Crystal  Space group  System  measured  Functional  Remark  Result
InScO3  P63/mmc  (10-10) surface, 9.0 Å film  -  PBE  -  electron affinity (EA) 4.20 eV
β-GaS  P63/mmc  sheet, 3 layers  -  vdW-DF2  -  energy of cleavage 0.25 J/m2
Ru  -  (10-10) film, about 9 Å thick, with palladium in place of the outermost ruthenium  -  PBEsol  -  average DOS within approximately ±0.2 eV of the Fermi level 1.211 states/eV per atom
SnCdSc  P-62m  -  -  PBEsol  -  mass density 6.809 g/cm³; average nearest-neighbor distance 2.866 Å; lattice parameter a 7.490 Å; c lattice constant 4.158 Å; average distance d_avg from Cd to the 12 nearest atoms 3.174 Å
2H-WTe2  -  sheet, 3L  WTe2 (Pmn21): band gap = 0.07 eV (nanostructure, 1 layer, micro-focus laser ARPES at 30-40 K)  HSE06  -  theoretical band gap 1.36 eV
ordered Ta0.5Nb0.5C (010) surface  C2/m  slab thickness = 7.9 Å  -  r2SCAN  -  average DOS within approximately ±0.2 eV of the Fermi level 0.439 states/eV per atom
GaN  P63mc  neutral N self-interstitial, 36-atom supercell at +3.6% (0001) epitaxial strain  -  LDA  -  total spin moment per cell 1 Bohr magnetons; largest atomic spin magnetic moment 0.372 Bohr magnetons
Na5Cl3I2  C2/m  (100) surface, 6.1 Å film  -  PBE  -  electron affinity (EA) 2.58 eV
Zn2CaSb2  P-3m1  Al replacing Zn, on 1 of 12 sublattice sites  -  r2SCAN  -  lattice parameter a 4.476 Å; c lattice constant 7.386 Å; mean distance between the dopant and its 4 nearest neighbours 2.699 Å; volume change per atom 0.538 %
delta′-NbN (11-20) surface  P63/mmc  slab thickness = 4.5 Å  -  PET-MAD-S 1.6 (machine-learned potential)  -  surface energy σ 2.66 J/m2
Pd4AuAgSn4  Pm  Sb substituting for Sn (site 3 of 4), 25% Sb  -  revTPSS  -  average DOS within approximately ±0.4 eV of the Fermi level 0.312 states/eV per atom
Ga3NPAs  P3m1  -  -  PBE  -  lowest q = 0 optical phonon frequency ν_opt (minus sign if imaginary) 60.97 1/cm
HgSbS3  P-1  sheet, 1 layer  -  PBE+D3(BJ)  -  ionization energy 6.20 eV
RuTiO4 (010) surface  Cmmm  slab thickness = 13.3 Å  -  PBE  -  average DOS within approximately ±0.2 eV of the Fermi level 0.511 states/eV per atom; electron spin polarization in an energy window around E_F -19.30 %; largest atomic spin magnetic moment 0.910 Bohr magnetons
HfBa2O4  I4/mmm  neutral O vacancy defect (next to 2 Hf), 35 atoms per supercell, pure elements as reference  -  MACE-MPA-0 (machine-learned potential)  -  energy of formation 5.94 eV
ZrS2  -  As replacing S in a sheet, biaxial strain ε_∥ = +1%, As doping level 12.5%  -  HSE06  doubtful  work function Φ 6.57 eV